{"formula": "MgRuO4", "sg": "Pnc2", "xc": "DFT (PBEsol)", "volume [Å^3/atom]": 10.5}
{"formula": "RhCdTlCl₆", "sg": "P312", "case": "biaxial ε∥ = +0.5%, (101̄0) plane", "xc": "HISS+SOC", "volume [Å^3/atom]": 28.9}
{"formula": "ThO₂", "sg": "Fm3̄m", "case": "at 3 GPa", "lab value": "ThO2 (Fm-3m) at ambient pressure: volume = 14.57 Å³/atom (diffraction)", "xc": "PET-MAD-S 1.6 (machine-learned potential)", "volume [Å^3/atom]": 14.4}
{"formula": "TaAlO₄", "sg": "F4̄3m", "lab value": "TaAlO4 (C2/m): volume = 11.73 Å³/atom (diffraction)", "xc": "PBEsol+U", "volume [Å^3/atom]": 23.7}